According to PET-OMat-S (machine-learned potential), Y5InN6 (space group C2/m, #12) has a bulk modulus of 149 GPa.
According to DFT (PBEsol), NiAs-type manganese antimonide has a density of states within about 0.2 eV of the Fermi energy of 0.625 states/eV per atom, a Fermi-surface average of vF of 4.040 10⁵ m/s, an electron spin polarization in an energy window around EF of -8.86 % and a maximum local spin moment of 3.117 μB. In the lab, MnSb (P63/mmc) shows an ordered moment of 3.3 μB (powder, for Mn, 293 K, form factor extrapolated to H = 0, neutron diffraction).
At the DFT (PBEsol) level, ordered Ta0.5Nb0.5Co2 (space group F-43m, #216) (spin polarization neglected) shows a volume per atom of 12 A^3/atom.
At the r2SCAN+rVV10 level, Hf2ZrGeO8 (space group Amm2, #38) (remark: doubtful) shows a hole effective mass mh* harmonically averaged over directions of 1.705 mₑ.
According to PET-MAD-S 1.6 (machine-learned potential), Sn2GeSb (space group Cm, #8) has an E_f of 0.2 eV/atom.
At the TPSS level, ordered Al0.5Ga0.5Bi (space group P-4m2, #115) shows a density of states within about 0.2 eV of the Fermi energy of 0.305 states/eV per atom.
At the PBE+D3(BJ) level, Te2As2S (space group C2/m) shows a volume per atom of 25 A^3/atom.
At the PBE+D3(BJ) level, NbMoS4 (space group P-6m2) shows an a-axis lattice constant of 3.224 Å, a unit-cell parameter c of 11.95 Å, a density ρ of 4.895 g cm⁻³ and a ⟨dNN⟩ of 2.431 Å.
At the r2SCAN meta-GGA level, Y3ScIn2N6 (space group Pmmm, #47) ((001) biaxial strain, ε = +2%) shows a volume per atom of 14 A^3/atom.
According to PET-OMat-S (machine-learned potential), GaSc3O6 (space group R3, #146) has a volume per atom of 11 A^3/atom.
According to rev-vdW-DF2, TaMoS3Se (space group P3m1, #156) ((0001) biaxial strain, ε = +1%) has a volume per atom of 20 A^3/atom.
According to DFT (PBEsol), trigonal selenium (remark: doubtful: it relaxed to a cell whose proportions differ from the given one's by over 8%) has a computed Eg^dir of 0.420 eV. In experiments on it, the smallest direct gap is 1.95 eV (at an unstated temperature).